Simulation summary

GGA-PBE predicts that HfZr2TiN4 [I-4m2] (remark: doubtful: it includes the strain energy of another functional's geometry) has an E_form of -1.71 eV/atom. optB86b-vdW gives WSiN2 [P3m1, No. 156] (remark: doubtful: it includes the strain energy of another functional's geometry) an E_form of -0.72 eV/atom. rSCAN gives LaAl2As2 [P-3m1, No. 164] (remark: doubtful: it includes the strain energy of another functional's geometry) an E_form of -0.66 eV/atom. SevenNet-0 (machine-learned potential) gives IrSe2 [P42/mnm] an E_form of -0.20 eV/atom. GGA-PBEsol gives TaIrCo2 [P4/mmm] an E_form of -0.42 eV/atom. GGA-PBEsol predicts that GeSiC2 [P-4m2, No. 115] has an E_form of 0.05 eV/atom. SevenNet-l3i5 (machine-learned potential) predicts that WNb [Pm-3m, No. 221] has an E_form of -0.10 eV/atom. GGA-PBEsol predicts that Li3In2 [R-3m, No. 166] has an E_form of -0.33 eV/atom. As measured, it has a formation enthalpy of -130.5 kJ/mol (298 K, solution calorimetry in liquid tin). GGA-PBEsol predicts that HgZn2SSe2 [I-4m2, No. 119] has an E_form of -0.53 eV/atom. PET-OMAD-S (machine-learned potential) gives rock-salt BaS [Fm-3m, No. 225] an E_form of -2.11 eV/atom. Experiment gives BaS (Fm-3m) a formation enthalpy of -465 kJ/mol, or -2.41 eV/atom (293 K). GGA-PBE gives NiCuAl2 [P4/mmm, No. 123] an E_form of -0.43 eV/atom. GGA-PBEsol predicts that Pt2Ge3 [P-3m1, No. 164] has an E_form of -0.25 eV/atom.